Computed values

When trigonal Cu1 Fe8 Ni3 (No. 164) (at 4 GPa) is calculated with MACE-MPA-0 (machine-learned potential), the volume per atom is 11 Å3/atom.

When wurtzite gallium mononitride (+0.75% biaxial strain in the (0001) plane) is calculated with GFN1-xTB (tight binding), the volume per atom is 13 Å3/atom. In experiments on unstrained GaN (P63mc), the volume is 11.52 Å³/atom (diffraction).

When trigonal elemental selenium (at 4 GPa) is calculated with PBE+D3(BJ), the volume per atom is 22 Å3/atom. In experiments on Se (P3121) at ambient pressure, the volume is 27.26 Å³/atom (diffraction).

We ran DFT-PBE on tetragonal Ag2 Cu19 Ni7 (No. 123) and found that its volume per atom is 12 Å3/atom.